First-principles data

formula & space group & case & theory & volume [Å³ per atom] & measured \\
\hline
NiAs-type SnPt & P63/mmc & - & DFT-PBEsol & 20 & volume 19.78 Å³/atom (diffraction) \\
ordered Ga0.5Al0.5P & R3m & +1.5% biaxial strain in the (0001) plane & DFT-PBEsol & 21 & - \\
Y6Ge2Te3Se & C2 & - & DFT-PBEsol & 26 & - \\
K2PtCl4 & P4/mmm & - & MS-B86bl & 33 & volume 29.23 Å³/atom (diffraction) \\
Mg4KP3 & P4/mmm & - & AM05 & 24 & - \\
Ni2Nb & Cmcm & - & r²SCAN+rVV10 & 13 & - \\
Bi2SrS6 & P-31m & -1% uniaxial strain along [1-100] & mBEEF & 29 & - \\
α-SnO & P4/nmm & -3% uniaxial strain along [110] & optB88-vdW & 19 & unstrained SnO (P4/nmm): volume 17.46 Å³/atom (diffraction) \\
YTi3 & P63/mmc & - & HISS & 21 & - \\
ordered MgSe1.5S0.5 & Pm & - & DFT (r2SCAN) & 24 & - \\
chalcopyrite SnBeP2 & - & - & DFT (r2SCAN) & 20 & - \\
AlScCO & P63mc & - & PET-MAD-S 1.6 (machine-learned potential) & 12 & AlScCO (R-3m): volume 11.55 Å³/atom (293 K, diffraction) \\
CsLiTeO4 & F-43m & - & AM05 & 23 & - \\
V2Ti2C3 & I4/mmm & - & DFT (r2SCAN) & 11 & - \\
CdAgCa2 & P4/mmm & - & HSEsol & 26 & - \\
Rh2ZnIn & P4/mmm & - & vdW-DF2 & 17 & - \\